Computed values

When Fr2TlScBr6 (Fm-3m) is calculated with DFT (r2SCAN), the band gap E_g neglecting spin-orbit coupling (r2SCAN) is 3.20 eV.
When FrCaI₃ (P6₃/mmc, No. 194) is calculated with DFT (r2SCAN), the band gap E_g neglecting spin-orbit coupling (r2SCAN) is 3.73 eV.
When C₁₆H₁₅ (P1̄, No. 2) is calculated with DFT (r2SCAN), the band gap E_g neglecting spin-orbit coupling (r2SCAN) is 1.15 eV.
We ran DFT (r2SCAN) on Rb₃PO₄ (rubidium orthophosphate) (Pnma, No. 62) and found that its band gap E_g neglecting spin-orbit coupling (r2SCAN) is 4.42 eV.
When RhAsS (Pmn2₁, No. 31) is calculated with DFT (r2SCAN), the band gap E_g neglecting spin-orbit coupling (r2SCAN) is 0.29 eV. In the lab, RhAsS (phase not stated) shows a band gap of 1.2 eV.
When C₂H₃Cl₃ (trichloroethane) (P2₁/c, No. 14) is calculated with DFT (r2SCAN), the band gap E_g neglecting spin-orbit coupling (r2SCAN) is 5.48 eV.
When wolframite-type magnesium molybdate is calculated with DFT (r2SCAN), the band gap E_g neglecting spin-orbit coupling (r2SCAN) is 2.91 eV. Experimentally, MgMoO4 (C2/m) has a band gap of 4.97 eV (single crystal, optical absorption edge).
We ran DFT (r2SCAN) on Rb₂NaAl₆F₂₁ (C2, No. 5) and found that its band gap E_g neglecting spin-orbit coupling (r2SCAN) is 8.22 eV.
We ran DFT (r2SCAN) on C₈H₄Cu₃IN₈ (C2/m, No. 12) and found that its band gap E_g neglecting spin-orbit coupling (r2SCAN) is 1.96 eV.
We ran DFT (r2SCAN) on C13H13BrF3NO5 (P-1) and found that its band gap E_g neglecting spin-orbit coupling (r2SCAN) is 3.85 eV.
When SeI₃ (C2/m, No. 12) is calculated with DFT (r2SCAN), the band gap E_g neglecting spin-orbit coupling (r2SCAN) is 1.31 eV.
We ran DFT (r2SCAN) on BeIn₂Br₄ (P2₁/m, No. 11) and found that its band gap E_g neglecting spin-orbit coupling (r2SCAN) is 2.83 eV.
We ran DFT (r2SCAN) on KAlP₂S₇ (C2, No. 5) and found that its band gap E_g neglecting spin-orbit coupling (r2SCAN) is 2.95 eV.
When KLa₅S₈ (I4̄, No. 82) is calculated with DFT (r2SCAN), the band gap E_g neglecting spin-orbit coupling (r2SCAN) is 2.37 eV.
We ran DFT (r2SCAN) on TlPb₂LaBr₈ (P2/m, No. 10) and found that its band gap E_g neglecting spin-orbit coupling (r2SCAN) is 3.05 eV.
When Cs2SeO3 (P-3m1) is calculated with DFT (r2SCAN), the band gap E_g neglecting spin-orbit coupling (r2SCAN) is 4.63 eV.
When Pb5Ge3O11 (P-6) is calculated with DFT (r2SCAN), the band gap E_g neglecting spin-orbit coupling (r2SCAN) is 2.70 eV. In the lab, Pb5Ge3O11 (P3) shows a band gap of 3.2 eV (single crystal, approximate).
We ran DFT (r2SCAN) on GaS (gallium monosulfide) (R3̄m, No. 166) and found that its band gap E_g neglecting spin-orbit coupling (r2SCAN) is 1.99 eV. When GaS (3-layer polytype, R-3m) is measured, the band gap is 2.55 eV (film, room-temperature photoluminescence).
We ran DFT (r2SCAN) on C₄H₄CdN₆S₄ (C2/c, No. 15) and found that its band gap E_g neglecting spin-orbit coupling (r2SCAN) is 2.87 eV.
We ran DFT (r2SCAN) on Cs₃Au₃As₂ (R3̄m, No. 166) and found that its band gap E_g neglecting spin-orbit coupling (r2SCAN) is 1.57 eV.
When CuPt-ordered InGaAs₂ is calculated with DFT (r2SCAN), the band gap E_g neglecting spin-orbit coupling (r2SCAN) is 0.18 eV. Measurements on Ga0.5In0.5As (alloy, F-43m) find a band gap of 0.72 eV (polycrystal, 300 K, direct, n = 5e16 to 2.5e18 cm-3, photoconductivity).
When AlCl₂F (Immm, No. 71) is calculated with DFT (r2SCAN), the band gap E_g neglecting spin-orbit coupling (r2SCAN) is 6.12 eV.
When K₃NaZn₂F₈ (P3̄m1, No. 164) is calculated with DFT (r2SCAN), the band gap E_g neglecting spin-orbit coupling (r2SCAN) is 5.50 eV.
We ran DFT (r2SCAN) on W₃MoTe₄Se₄ (P3m1, No. 156) and found that its band gap E_g neglecting spin-orbit coupling (r2SCAN) is 0.62 eV.